According to TM, TaNbIr₆ (P6̄m2) (ε_biax = +4.5% in the (0001) plane) has a volume of 15.7 Å³ per atom.
At the MACE-MPA-0 (machine-learned potential) level, chalcopyrite MgGeAs₂ shows a volume of 25.6 Å³ per atom.
According to DFT-PBEsol, LiAlSe₂ (I4̄2d) ([100] axis strained uniaxially by -0.8%) has a volume of 23.0 Å³ per atom.
At the r2SCAN+rVV10 level, MoSeTe (Cm) (ε_biax = -1.5% in the (100) plane) shows a volume of 22.8 Å³ per atom.
According to PET-MAD-S 1.6 (machine-learned potential), V₃Mo₃Si₂ (R32) has a volume of 13.6 Å³ per atom.
According to DFT (r2SCAN), In₅P₂As₃ (I4̄m2) (ε_biax = +1.6% in the (110) plane) has a volume of 27.8 Å³ per atom.
According to N12, MgCdBe₂Te₄ (P3m1) has a volume of 27.6 Å³ per atom.
According to CHGNet 0.3.0 (machine-learned potential), chalcopyrite AgGaTe₂ ([110] axis strained uniaxially by -1%) (remark: doubtful: it relaxed to a cell whose proportions differ from the given one's by over 8%) has a volume of 31.0 Å³ per atom. Experiment gives unstrained AgGaTe2 (I-42d) a volume of 29.51 Å³/atom (diffraction).
At the HISS level, Ti4PbSiN2 (P2/m) shows a volume of 13.5 Å³ per atom.
According to CHGNet 0.3.0 (machine-learned potential), Hg7O3Cl2 (Pbcm) (-1% biaxial strain in the (001) plane) has a volume of 25.3 Å³ per atom. As measured, unstrained Hg7O3Cl2 (Pbcm) has a volume of 22.09 Å³/atom (diffraction).
At the PET-MAD-S 1.6 (machine-learned potential) level, BaTiSe₃ (I4/mcm) shows a volume of 25.8 Å³ per atom.
According to DFT (r2SCAN), Ba₂Mg₄GaSn₃ (P4̄m2) ([001] axis strained uniaxially by +0.5%) has a volume of 28.4 Å³ per atom.
At the MACE-MPA-0 (machine-learned potential) level, Ca4Ti3O10 (I4/mmm) (at 5 GPa) shows a volume of 11.8 Å³ per atom.
At the EAM (force field) level, Ti₃TaCo₄Al₄ (Pmm2) (ε_biax = +1% in the (001) plane) (remark: doubtful: it relaxed to a cell whose proportions differ from the given one's by over 8%) shows a volume of 15.0 Å³ per atom.
According to r2SCAN+D4, C₆H₅FN₂ (P1̄) (6 GPa) has a volume of 8.0 Å³ per atom.
According to MACE-MPA-0 (machine-learned potential), D019 Ti3In (P63/mmc) has a volume of 18.1 Å³ per atom.
At the optB86b-vdW level, ZrTaW (Imma) shows a volume of 19.2 Å³ per atom.
At the SevenNet-0+D3(BJ) (machine-learned potential) level, bcc Ar (Im-3m) shows a volume of 38.3 Å³ per atom.
At the rev-vdW-DF2 level, Hg₃GeO₄ (P1) (ε_biax = -1.5% in the (100) plane) shows a volume of 17.6 Å³ per atom.
According to hybrid DFT (HSE06), Ge₃Sn₃Si₂ (Cm) has a volume of 26.2 Å³ per atom.
According to rMS-RPBEl, MnCoGa (I4mm) has a volume of 12.8 Å³ per atom.
At the DFT-PBEsol level, CaPdAl₆ (P4/mmm) shows a volume of 19.1 Å³ per atom.
At the hybrid DFT (HSE06) level, Cd₂Al₃GaS₈ (C2) shows a volume of 22.9 Å³ per atom.
According to DFT-PBEsol, AgLi₂PSe₄ (I4̄2m) has a volume of 22.6 Å³ per atom.